Calculated properties

With PBEsol, we obtain for Sn5Si3 (Amm2, No. 38) a volume of 28.7 Å³ per atom.

With MS1, we obtain for PbO2 (Pnnm, No. 58) a volume of 14.5 Å³ per atom. As measured, PbO2 (P42/mnm) has a volume of 13.88 Å³/atom (diffraction).

Calculations on Rb3TeF (Pm-3m, No. 221) (+3% isotropic strain within the (001) plane) with LDA yield a volume of 32.1 Å³ per atom.

With r2SCAN, we obtain for Zn5Se4Te (I-4m2, No. 119) (-1% isotropic strain within the (100) plane) a volume of 23.5 Å³ per atom.